{"compound": "SnP4O12", "space_group": "C2/c", "method": "r²SCAN", "electrons per atom (filled shells, O 2p)": 5.0, "band centre from the valence band top (filled shells, O 2p) [eV]": -3.24}
{"compound": "La2CoIr3P4", "space_group": "P-4m2", "method": "r²SCAN", "shear modulus [GPa]": 78.6, "Young's modulus [GPa]": 204, "Poisson ratio": 0.30, "density [g/cm³]": 10.2, "hydrostatic bulk modulus [GPa]": 166, "universal anisotropy index": 0.10}
{"compound": "LaY2Al", "space_group": "Immm", "method": "r²SCAN", "field gradient Vzz (Al) [×10²¹ V/m²]": 0.15, "field gradient's asymmetry (Al)": 0.48, "quadrupole coupling size (Al) [MHz]": 0.545, "highest NQR line (Al) [MHz]": 0.157}
{"compound": "Ca2Pt4ZnSb3", "space_group": "P-4m2", "method": "r²SCAN", "colour CIELAB (L*)": 75, "colour CIELAB (a*)": -1, "colour CIELAB (b*)": 7, "colour CIELAB (C*)": 7}
{"compound": "PbCPH6Cl3", "space_group": "Pm", "method": "r2SCAN+rVV10", "energy of formation [eV/atom]": -0.60}
{"compound": "TaPt5", "space_group": "Cmmm", "method": "r²SCAN", "energy of formation [eV/atom]": -0.57}
{"compound": "K3SrMn2Cl9", "space_group": "P-3m1", "method": "r2SCAN+U+rVV10", "net moment [μB/atom]": 0.00}
{"compound": "RhGa2Sn", "space_group": "Cmcm", "method": "r²SCAN", "states at the Fermi level per eV per atom of its element (Rh 4d)": 0.26, "states at the Fermi level per eV per atom of its element (Ga 4s)": 0.049, "states at the Fermi level per eV per atom of its element (Ga 4p)": 0.24, "states at the Fermi level per eV per atom of its element (Sn 5s)": 0.076, "states at the Fermi level per eV per atom of its element (Sn 5p)": 0.19}
{"compound": "Mg2CuAu4In", "space_group": "R-3m", "method": "r²SCAN", "electrons per atom (filled shells, Cu 3d)": 9.8, "band centre from the Fermi level (filled shells, Cu 3d) [eV]": -2.51, "electrons per atom (filled shells, Au 5d)": 9.8, "band centre from the Fermi level (filled shells, Au 5d) [eV]": -5.05, "electrons per atom (filled shells, In 5s)": 1.5, "band centre from the Fermi level (filled shells, In 5s) [eV]": -6.18}
{"compound": "Tl5Hg2I4Br5", "space_group": "I4/mcm", "method": "r2SCAN+rVV10", "volume [Å³/atom]": 34.4, "expt.": "volume 34.62 Å³/atom (293 K, diffraction)"}
{"compound": "La2Ag4Zn3Al", "space_group": "P-4m2", "method": "r²SCAN", "interband ε2 (3 eV)": 4.4, "interband ε2 (5 eV)": 6.5}
{"compound": "C15 MgZn2", "space_group": "Fd-3m", "method": "r²SCAN", "energy of formation [eV/atom]": -0.15, "expt.": "MgZn2 (P63/mmc): formation enthalpy -32.7 kJ/mol (298 K, tin solution calorimetry)"}
{"compound": "Na2PbTcCl8", "space_group": "P2/m", "method": "r2SCAN+rVV10", "hole mass (along [101]) [m_e]": 0.33, "hole mass (along b) [m_e]": 18}
{"compound": "Cu2AgAu8", "space_group": "Cmmm", "method": "r²SCAN", "states at the Fermi level per eV per atom of its element (Cu 3d)": 0.10, "states at the Fermi level per eV per atom of its element (Ag 4d)": 0.049, "states at the Fermi level per eV per atom of its element (Au 5d)": 0.067}
{"compound": "C14H12Cl2OS", "space_group": "P1", "method": "HSE06", "computed band gap [eV]": 4.52}
{"compound": "Tl2FeTiO6", "space_group": "R3", "method": "HSE06", "computed band gap [eV]": 0.24}
{"compound": "Ir2ZnGe", "space_group": "P4/mmm", "method": "r²SCAN", "interband ε2 (0.5 eV)": 32, "interband ε2 (0.75 eV)": 26, "interband ε2 (1 eV)": 28, "interband ε2 (1.25 eV)": 26, "interband ε2 (1.5 eV)": 22, "interband ε2 (2 eV)": 18}
{"compound": "MgCdSnO4", "space_group": "Imma", "method": "r²SCAN", "computed least direct gap with spin-orbit coupling [eV]": 2.26}
{"compound": "Ba2ZnF8", "space_group": "C2/m", "method": "HSE06", "sizes of the largest moments within atomic spheres (F) [μB]": 0.47, "sizes of the largest moments within atomic spheres (Zn) [μB]": 0.28}
{"compound": "CeNiPuO6", "space_group": "P-31c", "method": "r2SCAN+U", "largest spin moment within a sphere [μB]": 2.15}
{"compound": "LaHAt2", "space_group": "P6_3/mmc", "method": "r2SCAN+rVV10 shifted to the HSE06 gap", "refractive index at long wavelengths": 2.38, "electronic permittivity": 5.67, "refractive index at 589 nm": 2.52, "birefringence at long wavelengths": 0.022, "birefringence at 589 nm": 0.019, "Abbe number": 14}
{"compound": "IrAs3O9", "space_group": "P-1", "method": "r²SCAN", "mean electron mass [m_e]": 0.69}
{"compound": "Bi2FeO6", "space_group": "P4_2/mnm", "method": "r2SCAN+U", "plasma frequency [eV]": 2.36, "rms Fermi velocity [×10⁵ m/s]": 3.70, "resistivity times mean free path [×10⁻¹⁶ Ω m²]": 35.0, "lowest plasma frequency [eV]": 2.22, "highest plasma frequency [eV]": 2.43, "resistivity times mean free path along best axis [×10⁻¹⁶ Ω m²]": 33.2}
{"compound": "Mg2CrO4", "space_group": "C2/c", "method": "r2SCAN+U", "mean Bader charge (Mg) [e]": 1.75, "mean Bader charge (Cr) [e]": 2.09, "mean Bader charge (O) [e]": -1.40}
{"compound": "Sc2MnPd", "space_group": "P4/mmm", "method": "r²SCAN", "permittivity at 633 nm (ε1)": -5.8, "permittivity at 633 nm (ε2)": 9.5}
{"compound": "Hf2V3Mo", "space_group": "R-3m", "method": "r²SCAN", "quadrupole coupling size (V) [MHz]": 2.88, "highest NQR line (V) [MHz]": 0.615, "field gradient Vzz (Mo) [×10²¹ V/m²]": 16.6, "field gradient's asymmetry (Mo)": 0.01, "quadrupole coupling size (Mo) [MHz]": 8.82, "highest NQR line (Mo) [MHz]": 2.65}
{"compound": "Rb2NaPuOF5", "space_group": "I4mm", "method": "r²SCAN", "energy above hull [meV/atom]": 62, "cohesive energy [eV/atom]": 4.55, "density [g/cm³]": 5.11, "formation energy with spin-orbit coupling [eV/atom]": -3.249}
{"compound": "SrLaNiO4", "space_group": "Cmcm", "method": "r2SCAN+U", "bulk over shear modulus": 1.88, "longitudinal sound speed [km/s]": 6.29, "transverse sound speed [km/s]": 3.51, "mean sound speed [km/s]": 3.91, "Debye temperature [K]": 495, "minimum lattice thermal conductivity [W/(m K)]": 1.3, "expt.": "SrLaNiO4 (tetragonal K2NiF4 type, I4/mmm): Debye temperature 405 K (ceramic, calorimetric, low-temperature specific heat below 16 K)"}
{"compound": "Fr4CdBi2", "space_group": "R-3m", "method": "r2SCAN+rVV10", "volume [Å³/atom]": 58.3}
{"compound": "La2Pt9Zn", "space_group": "Cmmm", "method": "r²SCAN", "nearest neighbours (Pt–Zn) [Å]": 2.66, "nearest neighbours (Pt–Pt) [Å]": 2.67, "nearest neighbours (La–Pt) [Å]": 3.07}
{"compound": "NiCuZn6", "space_group": "I4/mmm", "method": "r²SCAN", "electrons per atom (filled shells, Ni 3d)": 9.1, "band centre from the Fermi level (filled shells, Ni 3d) [eV]": -1.75, "electrons per atom (filled shells, Cu 3d)": 9.8, "band centre from the Fermi level (filled shells, Cu 3d) [eV]": -3.54, "electrons per atom (filled shells, Zn 3d)": 10, "band centre from the Fermi level (filled shells, Zn 3d) [eV]": -7.93}
{"compound": "ordered LaIn0.5Ga1.5", "space_group": "Fmmm", "method": "r²SCAN", "interband ε2 (3 eV)": 14, "interband ε2 (5 eV)": 8.8}